Simulation summary

* simple cubic elemental tin: MACE-MPA-0 (machine-learned potential) atomic volume 29.2 Å³/atom; vs expt.: Sn (I41/amd): volume = 27.06 Å³/atom (298 K, diffraction)
* hexagonal CaPb2 (P6_3/mmc), -3% isotropic strain within the (0001) plane: DFT-LDA atomic volume 28.7 Å³/atom
* orthorhombic MgZnHF3 (Cmcm): DFT (PBEsol) a 6.618 angstrom, unit cell dimension b 6.170 angstrom, lattice constant c 6.333 angstrom, density 3.793 g/cm3, mean nearest-neighbour (NN) spacing 1.855 angstrom
* FePd (P63/mmc), +3.6% shear strain between [1-100] and [0001]: DFT (PBEsol) mean nearest-neighbour (NN) spacing 2.603 angstrom, shortest bond length from Pd to its first coordination sphere 2.598 angstrom, distance from palladium to the furthest atom in its first coordination sphere 2.689 angstrom
* tetragonal Sc3AlN4 (P4/mmm): PET-OMat-S (machine-learned potential) lowest optical phonon frequency at Γ (imaginary shown as negative) -82.93 cm⁻¹
* ReMoS4, nanosheet, +1.6% in-plane uniaxial strain perpendicular to the shortest lattice vector, other dimensions fixed: PBE+rVV10L work function φ 4.53 eV
* cubic ReNiGe (F-43m): DFT (PBEsol) E_form 0.48 eV atom⁻¹
* trigonal Sn2Ge5C (P3m1): DFT (PBEsol) mean density of states in a window of roughly ±0.2 eV centred on E_F 0.287 states/eV per atom
* orthorhombic AuCdPb8 (C222): PET-OMAD-S (machine-learned potential) E_form 0.03 eV atom⁻¹
* rhombohedral copper scandium oxide (CuScO2) (R3m): SevenNet-0 (machine-learned potential) E_form -2.02 eV atom⁻¹
* InGaN2 (P3m1): DFT (PBEsol) θ_D from elastic constants 460.4 K
* trigonal tellurium, +1% isotropic strain within the (0001) plane: WC (remark: doubtful: the gap is so narrow that the bands may be inverted) hole effective mass (harmonic mean over directions) 0.117 m_e; vs expt.: unstrained Te (P3121): hole mass = 0.19 m_e (density-of-states)